First-principles data

1. ScGe5Nb18S36 [P321]: r2SCAN calculated band-gap energy 0.00 eV
2. HfCdBa2O5 [Pmm2]: HSE06 calculated band-gap energy 2.94 eV
3. PdHgF6 [R-3]: HSE06 calculated band-gap energy 3.67 eV
4. MnGa2Se4 [I-4]: HSE06 calculated band-gap energy 2.74 eV; vs expt.: band gap 2.5 eV (single crystal, 298 K, optical absorption edge)
5. PaCl5 [C2/c]: r2SCAN+rVV10 calculated band-gap energy 2.65 eV
6. WIn18N20 [Pmn2_1]: HSE06 calculated band-gap energy 0.98 eV
7. YTbLi2Te4 [Cm]: HSE06 (remark: 4f levels left out) calculated band-gap energy 1.28 eV
8. Zr2Cr15Zn47N64 [Cm]: HSE06 calculated band-gap energy 2.05 eV